Formula	Symmetry	Case	Theory	Remark	Result	experiment
CoSb3	Im-3	-	optB86b-vdW	-	isotropic shear modulus 59.9 GPa; isotropic Young's modulus 147 GPa; isotropic Poisson's ratio 0.225; elastic constant C11 191 GPa; elastic constant C12 38.0 GPa; elastic constant C13 38.0 GPa	shear modulus 60 GPa (skutterudite, 298 K, 99% dense), Young's modulus 148 GPa (skutterudite, 298 K, 99% dense), Poisson's ratio 0.23 (skutterudite, 298 K, 99% dense)
orthorhombic barium titanium germanate	Cmm2, No. 35	-	r2SCAN+rVV10	-	volume 16 Å³/atom	volume 15.61 Å³/atom (diffraction)
Mn2Mo3O8	P63mc	-	r2SCAN+D3	D3 may have made this false	net magnetic moment 0.0 μB/atom	-
tetragonal scheelite BiVO4	I41/a	on the r2SCAN structure	DD-r2SCANH with spin-orbit coupling	-	calculated least direct gap 3.43 eV	-
ZrI3	Pmmn	-	r2SCANh	-	formation energy -1.2 eV/atom	ZrI3 (phase not stated): formation enthalpy -1.0299 eV/atom (298 K)
portlandite slaked lime	-	-	r2SCAN+D3	-	elastic constant C33 54.6 GPa; elastic constant C44 14.9 GPa; elastic constant C66 38.2 GPa	C33 33.6 GPa (single crystal, Brillouin scattering), C44 11.4 GPa (single crystal, Brillouin scattering), C66 31.55 GPa (portlandite)
monoclinic NaCeP2Se6	P2_1/c, No. 14	-	GGA-PBEsol	-	lattice constant a 12.044 Å; lattice constant b 7.657 Å; lattice constant c 11.557 Å; cell angle β 111.79 degrees	-
orthorhombic potassium cyanide	Pmmn, No. 59	-	PET-OMat (a learned potential that was trained on PBE), at its own relaxed structure and not DFT's	-	formation energy -0.3 eV/atom	KCN (Fm-3m): formation enthalpy -112 kJ/mol (298 K)